DFT results

GeGaBiSe (P3m1) by RPA@r2SCAN → formation enthalpy -0.21 eV per atom
ordered Cs₀.₅Rb₁.₅PtBiSb (Amm2), 1 + 1 superlattice by DFT-PBEsol → formation enthalpy -0.39 eV per atom
L12 TiPd₃ (Pm3̄m) by MS-B86bl (remark: doubtful: it includes the strain energy of another functional's geometry) → formation enthalpy -0.71 eV per atom [experimental value: TiPd3 (P63/mmc): formation enthalpy -260 kJ/mol (powder, direct synthesis calorimetry)]
palladium silver gold selenide PdAgAuSe (Amm2), 1 + 1 superlattice by DFT-r2SCAN → formation enthalpy -0.08 eV per atom
CoIrPt2Cu2 (Cm), 2 + 2 superlattice by MACE-MPA-0 (machine-learned potential) → formation enthalpy 0.01 eV per atom
intermetallic ScBi (P6₃/mmc) by DFT-HSE06 (remark: doubtful: it includes the strain energy of another functional's geometry) → formation enthalpy -0.87 eV per atom
HgGeSe (Pmmn) by optPBE-vdW (remark: doubtful: it relaxed to a cell whose proportions differ from the given one's by over 8%) → formation enthalpy -0.15 eV per atom
intermetallic PtPdFe₃ (I4mm) by DFT-r2SCAN (remark: doubtful: it includes the strain energy of another functional's geometry) → formation enthalpy -0.13 eV per atom
ordered Cd₀.₅Hg₀.₅Se₀.₅S₀.₅ (R3m), 1 + 1 superlattice by RPA@r2SCAN → formation enthalpy -0.37 eV per atom
Ir3Rh3Sn2 (R-3m), 2 + 2 superlattice by DFT-PBEsol → formation enthalpy -0.10 eV per atom
intermetallic Ti₄Co (I4/m) by DFT-PBEsol → formation enthalpy -0.17 eV per atom
zirconium germanide Zr₂Ge (I4/mcm) by DFT-HSE06 → formation enthalpy -0.85 eV per atom
TiCo2Al2 (R3m) by MACE-MPA-0 (machine-learned potential) → formation enthalpy -0.21 eV per atom
cobalt platinum palladium silicide Co₂PtPdSi₂ (P4̄m2) by MACE-MPA-0 (machine-learned potential) → formation enthalpy -0.45 eV per atom
TaNbS4 (R3m), 1 + 1 superlattice by rVV10 → formation enthalpy -1.15 eV per atom
CoIr2Si2 (P-3m1) by AM05 → formation enthalpy -0.65 eV per atom
intermetallic Pt₁₀SnPb (Pmmm), 1 + 1 superlattice by DFT-r2SCAN → formation enthalpy -0.13 eV per atom
barium copper silicide BaCuSi₂ (Cmcm) by DFT (LDA) (remark: doubtful: it includes the strain energy of another functional's geometry) → formation enthalpy -0.33 eV per atom
AgIn3SbAsSe2 (Pmm2), 1 + 1 superlattice by SOGGA → formation enthalpy -0.18 eV per atom
RhIn2 (P4/mmm) by SevenNet-0 (machine-learned potential) → formation enthalpy -0.35 eV per atom
AgRuRh2Co2 (Pmm2), 1 + 1 superlattice by DFT-PBEsol → formation enthalpy 0.26 eV per atom
Ir4Rh (I4/m) by PET-OMat-S (machine-learned potential) → formation enthalpy -0.02 eV per atom
rutile VO₂ by RPA@r2SCAN → formation enthalpy -2.44 eV per atom [experimental value: formation enthalpy -2.46 eV/atom (tetragonal)]
yttrium germanide YGe₂ (I4₁/amd) by r2SCAN+SOC → formation enthalpy -0.58 eV per atom
intermetallic Ta₅VPd₂ (P4̄m2) by DFT-PBEsol → formation enthalpy -0.15 eV per atom
BaPdAgBiSb (P4/nmm), 1 + 1 superlattice by TPSS (remark: doubtful: it includes the strain energy of another functional's geometry) → formation enthalpy -0.62 eV per atom
yttrium ruthenium zinc carbide Y₂RuZnC (P4/mmm) by DFT-PBEsol → formation enthalpy -0.41 eV per atom
Mg2Ag2AsP (P4/nmm), 4 + 4 superlattice by DFT-PBEsol → formation enthalpy -0.30 eV per atom
ordered Y₃Zn₀.₅Cd₀.₅N (Pmma), 2 + 2 superlattice by PET-OMat-S (machine-learned potential) → formation enthalpy -0.79 eV per atom
lanthanum gold oxide LaAuO₂ (P6₃/mmc) by MACE-MPA-0 (machine-learned potential) → formation enthalpy -2.35 eV per atom
cubic BaZrO₃ by DFT (LDA) (remark: doubtful: it includes the strain energy of another functional's geometry) → formation enthalpy -3.67 eV per atom [experimental value: formation enthalpy -1780 kJ/mol (298 K, Barin's thermochemical tables)]
rubidium gallium sulfide RbGaS₂ (Ama2) by PET-OMat-S (machine-learned potential) → formation enthalpy -1.02 eV per atom